| Crystal | Symmetry | Case | Functional | Remark | Result | lab value |
|---|---|---|---|---|---|---|
| Li6O2ClBr | P4/mmm | (001) plane strained biaxially by -2% | LDA | - | theoretical bandgap energy 4.30 eV | - |
| GeSi4C5 | P3m1 | - | HSE06@PBE | - | theoretical bandgap energy 2.48 eV | - |
| cesium lithium selenide (Cs5LiSe3) | P-62m | at a pressure of 2 GPa | HSE06@PBE | - | theoretical lowest direct bandgap 2.292 eV | - |
| Si3C2Ge | Imm2 | - | PET-OMat-S (machine-learned potential) | - | average volume per atom 13.3 A^3/atom | - |
| M'-yttrium orthotantalate | - | (001) plane strained biaxially by -2.4% | GGA-PBE | - | electron effective mass m* 1.86 m₀ | - |
| WTi4CN4 | P3m1 | - | GGA-PBE | - | near-Fermi-level density of states (DOS, window half-width ≈ 0.2 eV) 0.582 states/eV per atom; near-EF spin polarization 24.10 %; largest local magnetic moment (spin contribution) 0.543 μB | - |
| ScYBN3 | I4mm | - | PET-OMAD-S (machine-learned potential) | without LO-TO splitting | ω_max(Γ) 1067 cm-1 | - |
| InGaSeTe | P-6m2 | - | PBE+D3(BJ) | without LO-TO splitting | ω_max(Γ) 276 cm-1 | - |
| tungstia | Pm-3m | -2% uniaxial strain parallel to [110] | MACE-MPA-0 (machine-learned potential) | - | average volume per atom 14.3 A^3/atom | unstrained WO3 (P21/c): volume = 13.24 Å³/atom (diffraction) |
| CrMn5GaGe | Amm2 | +1.8% shear strain between [001] and [010] | GGA-PBEsol | doubtful | net spin moment 0.78 μ_B/atom | - |
| tungsten molybdenum selenide (WMoSe4) | - | 2D sheet | r²SCAN | - | electron affinity (EA) 3.86 eV | - |
| TaNbMo2C2 | P3m1 | P3m1 order with 10% unlike pairs | LDA | - | E_f -0.37 eV/atom | - |
| CdZnSSe | P3m1 | at 6 GPa | r²SCAN | - | theoretical lowest direct bandgap 1.256 eV | Cd0.5Zn0.5S0.5Se0.5 (wurtzite, P63mc): band gap = 2.43 eV (film, 300 K, optical transmission) |
| Al2GaSbAs2 | I-4m2 | - | LDA | - | softest optical mode frequency at q = 0 (negative if unstable) 65.26 cm-1 | - |
| In2AsSb | P3m1 | +1.5% uniaxial strain parallel to [0001] | GGA-PBE | - | ΔE vs. the undeformed cell 1.486 meV/atom; σ (uniaxial, tension positive) 1.150 GPa | - |
| Ga3In2P3As2 | Cm | (100) plane strained biaxially by -0.75% | PET-OMAD-S+D3(BJ) (machine-learned potential) | - | average volume per atom 22.3 A^3/atom | - |
| B2NP | P3m1 | - | PBE+D3 | - | near-Fermi-level density of states (DOS, window half-width ≈ 0.4 eV) 0.221 states/eV per atom | - |
| hafnium molybdenum nitride (HfMoN2) | P-6m2 | - | GGA-PBEsol | - | mass density 11.73 g cm⁻³; mean nearest-neighbour (NN) spacing 2.189 Å; lattice parameter a 2.927 Å; length of lattice vector c 5.769 Å; avg. NN distance at the Mo site (6 neighbors) 2.155 Å | - |
| thortveitite-type In2Ge2O7 | C2/m | +2% uniaxial strain along [010], other dimensions held | rev-vdW-DF2 | - | theoretical lowest direct bandgap 1.783 eV | unstrained In2Ge2O7 (C2/m): band gap = 4.43 eV |
| CdHgSeTe | P3m1 | - | GGA-PBE | - | E_f -0.35 eV/atom | - |
| KBiGe2O6 | I-42m | - | r²SCAN+rVV10 | - | E_f -1.67 eV/atom | - |
| palladium monosilicide | P2_13 | - | SevenNet-0 (machine-learned potential) | - | average volume per atom 14.4 A^3/atom | PdSi (Pnma): volume = 14.51 Å³/atom (diffraction) |
| CdGeNSb | P3m1 | - | GGA-PBEsol | - | E_f 0.28 eV/atom | - |
| indium gallium aluminum nitride (InGaAl2N4) | P-42m | - | GGA-PBEsol | - | electron effective mass m* 0.21 m₀ | - |
| ZrTi5N4O6 | Cm | +1% biaxial strain in the (001) plane | GGA-PBE | - | theoretical lowest direct bandgap 1.749 eV | - |
| MoNbCSi | P3m1 | P3m1 site ordering, fraction of unlike pairs = 57% | r²SCAN | - | average volume per atom 13.2 A^3/atom | - |
| aluminum tantalum niobium sulfide (Al2TaNbS8) | C2 | (001) plane strained biaxially by +3% | GGA-PBEsol | - | longest Nb–X distance (X = first-shell neighbor) 2.283 Å; strain component in the direction normal to (001) -1.693 % | - |
| molybdenum monophosphide | P-6m2 | biaxially strained by +3.6% in the (0001) plane, cell otherwise fixed | GGA-PBE | - | mean nearest-neighbour (NN) spacing 2.511 Å; shortest P–neighbor distance in the first coordination shell 2.511 Å; longest P–X distance (X = first-shell neighbor) 2.511 Å | - |
| β1-NiZn | P4/mmm | - | LAK | - | E_f -0.19 eV/atom | - |
| Si5GeSb8 | Pm | +1% uniaxial strain parallel to [100] | GGA-PBEsol | - | longest Sb–X distance (X = first-shell neighbor) 2.730 Å; strain averaged over the two transverse directions -0.264 % | - |
| TiHf2Se4Te2 | P3m1 | (0001) plane strained biaxially by +1.6% | PBE+D3(BJ) | - | theoretical bandgap energy 0.00 eV | - |
| Al2PAs | R3m | -1% uniaxial strain parallel to [1-100] | GGA-PBEsol | - | strain averaged over the two transverse directions 0.264 % | - |